Simulation summary

With r2SCAN with spin-orbit coupling in second variation, we obtain for tetragonal Mn2Sb (P4/nmm) an orbital magnetic moment of the most magnetic atom (r2SCAN) of 0.014 μ_B.
Calculations on TlNi2SbTe2 (P63/mmc) (spin polarisation off) with r²SCAN yield an average volume per atom of 23.4 Å3/atom.
Calculations on NaCuZrS3 (Cmcm) with PBE yield a computed band gap E_g of 0.58 eV. Measurements on NaCuZrS3 (Cmcm) find a band gap of 1.4 eV (powder, diffuse reflectance).
Calculations on LiFe2OF5 (Cm) with PBE+U yield a calculated density of 3.38 g/cm³.
With PBE, we obtain for NaBeSb (P63/mmc) an enthalpy of formation of -0.18 eV atom⁻¹.
With r2SCAN+U, we obtain for Na4MgCo2O7 (C2) a calculated density of 3.00 g/cm³ and a decomposition energy ΔE_d (compound minus competing phases) of 121 meV atom⁻¹.
With r²SCAN, we obtain for RbK2NpO4 (Pmna) an enthalpy of formation of -2.37 eV atom⁻¹.
With r2SCAN+rVV10, we obtain for PbU2O4F4 (C2/m) an enthalpy of formation of -3.33 eV atom⁻¹.
With HSE06, we obtain for Lu2CI2 (R-3m) a computed band gap E_g of 1.11 eV.
With HSE06, we obtain for YAlO3 (Pnma) a computed E_g^dir of 7.46 eV, a calculated density of 5.37 g/cm³ and a decomposition energy ΔE_d (compound minus competing phases) of 7 meV atom⁻¹. As measured, YAlO3 (Pnma) has a density of 5.37 g/cm³ (298 K, Ce-activated).
Calculations on NaLi2B2O4F (Amm2) with HSE06 yield a computed E_g^dir of 6.84 eV.
With HSE06, we obtain for Zn2SiSe4 (I-42m) an enthalpy of formation of -0.71 eV atom⁻¹.
With r2SCAN+rVV10, we obtain for CuAlCr2Te4 (I-4) a calculated density of 5.14 g/cm³, a cohesive energy per atom of 3.42 eV atom⁻¹ and a DOS at the Fermi level of 0.342 per eV per atom.
Calculations on Ba2S3 (I41md) with r2SCAN+rVV10 yield an enthalpy of formation of -1.96 eV atom⁻¹.
With r2SCAN+rVV10, we obtain for NaAgO2 (C2/m) an average volume per atom of 12.6 Å3/atom.
With r2SCAN+rVV10, we obtain for LaCuPt2Se4 (P42/mmc) a calculated density of 8.68 g/cm³, a cohesive energy per atom of 4.79 eV atom⁻¹ and a DOS at the Fermi level of 0.244 per eV per atom.